According to PBE, the (10-10) surface of MoN (P63/mmc) (5.0 Å film) has a N(E) within ~0.2 eV of EF of 0.508 states/eV per atom.
At the HSE06@PBE level, an isolated sheet of 3R-indium monoselenide (2 layers) shows a calculated band-gap energy of 1.61 eV. When InSe (gamma, layered, R3m) is measured, the optical gap is 1.9 eV (few layers, 2 layers, photoluminescence).
According to optB88-vdW, a S atom occupying a N lattice site (S_N) (next to 2 Hf, 1 Ti and 3 Zr) in ordered Hf₀.₂₅Zr₀.₅Ti₀.₂₅N (P2/m) (1 in 16) has a N(E) within ~0.4 eV of EF of 0.362 states/eV per atom.
According to PW91, the (100) surface of TiAl2 (Cmmm) (11.8 Å film) (remark: doubtful: it includes the strain energy of another functional's geometry) has a surface energy σ of 1.69 J/m^2.
According to AM05, a neutral interstitial Li atom (Liᵢ) in Ga₆N₅P (P3m1) (36-atom cell, from the pure elements) (remark: doubtful: it includes the strain energy of another functional's geometry) has an E_f of 1.38 eV.
At the PBEsol level, AlCu (R-3m) shows an enthalpy of formation of -0.12 eV/atom. In the lab, AlCu (η2, C2/m) shows a formation enthalpy of -39.9 kJ/mol.
At the revPBE level, the (10-10) face of NiAs-type chromium monotelluride (14.0 Å film) shows a N(E) within ~0.2 eV of EF of 0.541 states/eV per atom, a spin polarization ratio near the Fermi energy of 47.11 % and a max. atomic spin moment ms of 4.038 μB.
According to PET-OMat-S (machine-learned potential), Al substituting for Fe in ScTaFe2 (Fm-3m) (1 in 16) has a ΔE_sub of 0.26 eV.
At the r2SCAN level, TiVCo₂Si₂ (Pmn2₁) (remark: doubtful: it includes the strain energy of another functional's geometry) shows an enthalpy of formation of -0.65 eV/atom.
According to PBE+D3(BJ), Mo4SSe7 (P3m1) has a calculated largest spacing between adjacent energy levels near the Fermi level of 0.570 eV and a calculated energy gap between occupied and unoccupied states of 0.570 eV.
According to HSE06@PBE, the (010) face of Ga₂AlAsSb₂ (Imm2) (8.6 Å film) has a calculated smallest valence-to-conduction band gap at the same k-point of 1.421 eV.
According to PBE+D3(BJ), an isolated sheet of ordered W₀.₅Mo₀.₅Te₂ (Pmn2₁) (1 layer) has a WF of 4.42 eV.